Computed values

FePdNi2 [R3m]
functional: r²SCAN
density of states within about 0.2 eV of the Fermi level: 0.964 states/eV per atom
mean Fermi velocity: 3.285 10⁵ m/s
spin polarisation near the Fermi level: -70.80 %
largest spin moment on one atom: 3.042 μB

Hf₃ZrSe₈ (hafnium zirconium selenide) [P1̄]
functional: r²SCAN+rVV10
remark: doubtful: it includes the strain energy of another functional's geometry
formation energy: -1.6 eV/atom

GeHfO₄ [P6₃mc]
functional: MACE-MPA-0 (machine-learned potential)
remark: without LO-TO splitting
highest zone-center phonon: 915 cm-1

AlB2-type BaGa₂
functional: PBEsol
computed band gap: 0.0 eV

LiBiTi2O6 [R3], -2% biaxial strain in the (0001) plane
functional: r²SCAN+SOC
volume: 11 Å³/atom

Ruddlesden–Popper bilayer strontium ruthenate [I4/mmm]
functional: r²SCAN
remark: doubtful: it includes the strain energy of another functional's geometry
formation energy: -2.3 eV/atom

FeCoNi₂ intermetallic [F4̄3m]
functional: r²SCAN
magnetic moment: 1.5 μB/atom

LiIrIn2 [Fm-3m]
functional: vdW-DF
volume: 18 Å³/atom
experiment: volume = 16.88 Å³/atom (diffraction)

YAl₃O₆ (yttrium aluminum oxide) [R3], +0.8% uniaxial strain along [0001]
functional: PBEsol
remark: doubtful
hole mass (harmonic mean over directions): 2.128 m_e

Pb₂SSe₅Sn₄ [Cm], -1.5% uniaxial strain along [001], other dimensions held
functional: r²SCAN
energy relative to the unstrained cell: 1.033 meV/atom
uniaxial stress, positive in tension: -0.753 GPa

CaIn₂ intermetallic [P6₃/mmc]
functional: PBEsol
density of states within about 0.2 eV of the Fermi level: 0.164 states/eV per atom

SnGe₃ (tin germanide) [P6̄m2]
functional: PBEsol
lattice constant a: 4.161 Å
lattice constant c: 13.68 Å
density: 5.452 g/cm³
mean distance to the nearest neighbour: 2.493 Å